NiHf (#62) | r2SCAN | atomic volume: 16.0 A^3/atom
NiBa3O4 (#167) | r²SCAN+U | atomic volume: 18.4 A^3/atom
Rh2PtO4 (#166) | r2SCAN | atomic volume: 11.8 A^3/atom
NaThO4B (#187) | r2SCAN | atomic volume: 14.1 A^3/atom
Hf3B4O12 (#211) | r2SCAN | atomic volume: 11.0 A^3/atom
AgMn2Li4As3 (#44) | r2SCAN | atomic volume: 17.0 A^3/atom
Tl3NbS4 (I-43m) | r2SCAN | atomic volume: 28.9 A^3/atom
CoFe2TiO6 (R3) | r²SCAN+U | atomic volume: 10.3 A^3/atom
PbS (lead sulphide) (#11) | PBE | atomic volume: 52.7 A^3/atom [expt.: PbS (Fm-3m): volume = 25.86 Å³/atom (120 K, diffraction)]
NiAc2O4 (#129) | r²SCAN+U+rVV10 | atomic volume: 15.3 A^3/atom
NiHfBC (#129) | r2SCAN | atomic volume: 10.4 A^3/atom
KAgTe2 (I4/mmm) | r²SCAN+rVV10 | atomic volume: 30.7 A^3/atom
Cs4Au2O (I4/mmm) | r2SCAN | atomic volume: 43.1 A^3/atom
Hf2Ti3Al (P-6m2) | r2SCAN | atomic volume: 18.8 A^3/atom
NbLiB3H (#63) | r2SCAN | atomic volume: 8.7 A^3/atom
Bi3La3Cs2F20 (#42) | HSE06 | atomic volume: 16.7 A^3/atom
In2Pt8Si (#123) | r2SCAN | atomic volume: 16.0 A^3/atom
Zn(OH)2·3H2O (#9) | r²SCAN+rVV10 | atomic volume: 7.2 A^3/atom
IrSbTe (#31), non-spin-polarized | r²SCAN+rVV10 | atomic volume: 23.0 A^3/atom
LiAlTe2 (lithium aluminum ditelluride) (#115) | HSEsol | atomic volume: 28.9 A^3/atom
YbTlI3 (#63) | PBE | atomic volume: 41.4 A^3/atom
Yb7Pb3H2 (I4/mmm) | r2SCAN | atomic volume: 25.1 A^3/atom
Cs2AuSn (F-43m), no spin | r2SCAN | atomic volume: 52.5 A^3/atom
VSn3Sr4O12 (#4) | r²SCAN+U | atomic volume: 12.9 A^3/atom